{"formula": "Mg₂Pt₃Zn", "sg": "R3̄m", "xc": "MACE-MPA-0 (machine-learned potential)", "Hill-averaged shear modulus GH [GPa]": 49.23, "polycrystalline Young's modulus (Hill) [GPa]": 130.6, "elastic stiffness constant C11 [GPa]": 203.2, "elastic stiffness constant C12 [GPa]": 81.37, "elastic stiffness constant C13 [GPa]": 83.05, "elastic stiffness constant C33 [GPa]": 232.0}
{"formula": "ScIn₃Ga₂P₆", "sg": "Cm", "xc": "PET-OMAD-S+D3(BJ) (machine-learned potential)", "cell volume per atom [Å³/atom]": 22.9}
{"formula": "ordered Ba₀.₅Sr₀.₅P₂O₆", "sg": "P2/m", "case": "sheared by +2.25% between the [100] and [010] axes", "xc": "HSE06@PBE", "computed smallest valence-to-conduction band gap at the same k-point [eV]": 7.111}
{"formula": "PtAu", "sg": "P4/mmm", "xc": "r2SCAN+rVV10", "cell volume per atom [Å³/atom]": 16.2}
{"formula": "LiBiS₃", "sg": "R3̄c", "xc": "PBEsol", "remark": "doubtful: it relaxed to a cell whose proportions differ from the given one's by over 8%", "formation energy [eV/atom]": -0.23}
{"formula": "HfZr₂NbO₈", "sg": "Pmm2", "case": "ε = +3% along [100], all other strain components zero", "xc": "PET-MAD-S 1.6 (machine-learned potential)", "strain energy per atom [meV per atom]": 11.54, "uniaxial normal stress (compression negative) [GPa]": 10.75}
{"formula": "ordered Cd₀.₂Zn₀.₈Se", "sg": "I4̄m2", "case": "+2.4% equibiaxial strain in (001), other strain components zero", "xc": "PBE", "⟨dNN⟩ [Å]": 2.549, "shortest Cd–neighbor distance in the first coordination shell [Å]": 2.696, "longest Cd–neighbour distance in the first coordination sphere [Å]": 2.696}
{"formula": "CaCdB₄H₁₆", "sg": "Cmm2", "xc": "WC", "computed smallest valence-to-conduction band gap at the same k-point [eV]": 4.985}
{"formula": "CoNiGeSi", "sg": "P2₁/m", "case": "-1.5% isotropic strain within the (001) plane", "xc": "SevenNet-0 (machine-learned potential)", "strain energy per atom [meV per atom]": 2.733, "average in-plane stress (σxx + σyy)/2 (tensile > 0) [GPa]": -2.279}
{"formula": "ordered Ge₀.₅Si₀.₅P", "sg": "P3m1", "case": "under 1 GPa pressure", "xc": "rVV10", "electron band mass [m_0]": 0.35}
{"formula": "CrMnO₄", "sg": "P2₁/m", "case": "uniaxial strain ∥ [001]: +1.6%", "xc": "PBEsol", "longest O–neighbour distance in the first coordination sphere [Å]": 1.918, "average transverse strain [%]": -0.858}
{"formula": "ordered Si₀.₅Ge₀.₅C", "sg": "P6̄m2", "xc": "GFN1-xTB (tight binding)", "remark": "doubtful: it relaxed to a cell whose proportions differ from the given one's by over 8%", "cell volume per atom [Å³/atom]": 18.2}
{"formula": "HfSTe", "case": "2D slab", "xc": "r2SCAN", "remark": "doubtful", "CBM depth below vacuum [eV]": 5.24}
{"formula": "PtAgCu₂", "sg": "R3̄m", "xc": "PBE", "unit cell dimension a [Å]": 2.768, "unit cell dimension c [Å]": 52.39, "theoretical density [g cm⁻³]": 12.32, "⟨dNN⟩ [Å]": 2.695, "shortest Pt–neighbor distance in the first coordination shell [Å]": 2.666, "longest Pt–neighbour distance in the first coordination sphere [Å]": 2.768}
{"formula": "ordered PdSe₀.₅Te₀.₅", "case": "2D slab", "xc": "PBE", "D(E) averaged from about 0.2 eV below to about 0.2 eV above EF [states/eV per atom]": 1.024}
{"formula": "HfSiSe", "sg": "P4/nmm", "xc": "PBE+D3(BJ)", "remark": "without LO-TO splitting", "highest optical phonon frequency at Γ [cm-1]": 341}
{"formula": "CaHgAs", "sg": "P6₃/mmc", "xc": "PBEsol", "cell volume per atom [Å³/atom]": 23.5}
{"formula": "ordered W₀.₅Mo₀.₅O₃", "sg": "P2₁/m", "case": "+0.75% isotropic strain within the (001) plane", "xc": "rev-vdW-DF2", "electron band mass [m_0]": 0.58}
{"formula": "Mg₂AuIn", "sg": "Pmm2", "xc": "WC", "computed E_gap [eV]": 0.00}
{"formula": "Li₂NiW₂O₈", "sg": "P1̄", "xc": "LDA+U", "highest spin magnetic moment among all atomic sites [Bohr magnetons]": 1.730, "measured": "ordered moment 1.8 μB (triclinic, for Ni, 1.5 K, neutron powder diffraction)"}
{"formula": "Li16Ta2P8O", "sg": "R-3", "xc": "PBEsol", "formation energy [eV/atom]": -0.82}
{"formula": "SbSeS", "sg": "C2/m", "xc": "PET-OMat-S+D3(BJ) (machine-learned potential)", "cell volume per atom [Å³/atom]": 24.2}
{"formula": "L12 HfIr₃", "xc": "optB88-vdW", "bulk modulus B0 [GPa]": 281, "measured": "bulk modulus 279 GPa (powder, high-pressure X-ray diffraction)"}
{"formula": "YGaAlN3", "sg": "P1", "xc": "revPBE", "remark": "doubtful: it includes the strain energy of another functional's geometry", "formation energy [eV/atom]": -0.90}